DFT results

| Formula | Space group | System | measured | Functional | Remark | Computed E_gap [eV] |
|---|---|---|---|---|---|---|
| cubic perovskite KSnI3 | Pm-3m | external pressure of 4 GPa | - | PBEsol | - | 0.00 |
| trigonal Al2InGa3Sb6 | P31m | (0001) biaxial strain, ε = -1.2% | - | LDA | - | 0.00 |
| monoclinic AlB5N4As2 | Cm | - | - | PBEsol | - | 0.00 |
| trigonal Al3P2As | P3m1 | (0001) in-plane biaxial strain of +2.4%, no out-of-plane cell relaxation | - | PBE0@PBE | - | 2.82 |
| rock-salt AgBr | - | - | band gap 2.7 eV (indirect) | HSE06 | - | 1.85 |
| monoclinic MgZnSi2N4 | Pc | - | - | HSE06@PBE | - | 4.78 |
| orthorhombic HfTi3O8 | C222 | (100) biaxial strain, ε = +3% | - | GFN1-xTB (tight binding) | - | 1.57 |
| 6H-GeC | - | initial space group P63mc | - | PBEsol | - | 1.99 |
| tetragonal SnBi2Se4 | I-4m2 | - | - | r2SCAN | - | 0.00 |
| In2NAs | Pmn21 | +2.4% biaxial strain in the (001) plane | - | PBE0 | doubtful: the step to a band edge, which was taken from another method's bands, may not hold here | 0.00 |
| ZrTa2Ge2Si4 | C2 | - | - | r2SCAN | - | 0.00 |
| WRu | P-6m2 | - | WRu (phase not stated): band gap 0 eV (a metal, no gap) | SCAN | - | 0.00 |
| cubic RuNi2Al | Fm-3m | - | - | PBEsol | - | 0.00 |
| MoSe2 | - | 2D sheet, cell parameters taken from MoS2 | - | LDA | - | 1.37 |
| diamond-cubic Si | Fd-3m | at 8 GPa | Si (Fd-3m) at ambient pressure: band gap 1.1 eV (bulk) | GW (G₀W₀@PBE) | - | 0.97 |
| In3GaP4 | Amm2 | +1.5% biaxial strain in the (001) plane | In0.75Ga0.25P (P63mc): band gap 1.6 eV (nanostructure, 10 K, photoluminescence assigned to band-to-band emission) | GW (G₀W₀@PBE) | - | 1.06 |
| orthorhombic Nb2O5 | Cmmm | - | Nb2O5 (amorphous): band gap 3.4 eV | LDA | - | 1.50 |
| trigonal PbZn5SeTe5 | P3m1 | - | - | HSE06@PBE | - | 0.93 |
| cubic HfAu | Pm-3m | cell parameters taken from HfCu | - | PBE | - | 0.00 |
| cubic NdFeO3 | Pm-3m | external pressure of 15 GPa | NdFeO3 (orthorhombic, Pnma) at ambient pressure: optical gap 2.06 eV | PBE | not the ground state | 0.00 |
| tetragonal BaCaOSe | P4/mmm | external pressure of 3 GPa | - | HSE06@PBE | - | 3.15 |
| trigonal Cd2Bi2Te5 | P-3m1 | [1-100] axis strained uniaxially by +1.5% | - | rev-vdW-DF2 | - | 0.00 |
| tetragonal Cu2Mn2AsSb | P4mm | uniaxial ε_[001] = +2.4%, ε⊥ = 0 | - | PBEsol | not the ground state | 0.00 |
| MgScAlO4 | R3m | +0.8% uniaxial strain along [11-20] | - | PBEsol | - | 4.21 |
| CdZn3S4 | P3m1 | - | Cd0.25Zn0.75S (alloy, P63mc): band gap 3.2 eV (film, optical absorption) | r2SCAN | - | 2.17 |
| tetragonal NbSF2 | P4/mmm | (001) biaxial strain, ε = -3% | - | PBEsol | - | 0.00 |
| trigonal ZrReS3Te | P3m1 | (0001) in-plane biaxial strain of +2.4%, no out-of-plane cell relaxation | - | PBE+D3(BJ) | - | 0.00 |
| Rb2Mg2SbBi | P4mm | -2% uniaxial strain along [001] | - | PBE | - | 0.74 |
| tetragonal HfAlC2 | P4/mmm | - | - | r2SCAN | - | 0.00 |
| rhombohedral LiCuTa2O6 | R3 | - | - | HSE03 | - | 2.22 |
| trigonal ScGa3O6 | P-3m1 | cell parameters taken from ScIn3O6 | - | HSEsol | - | 1.94 |
| rhombohedral Sn4GeSTe4 | R3m | - | - | PBEsol0 | - | 0.85 |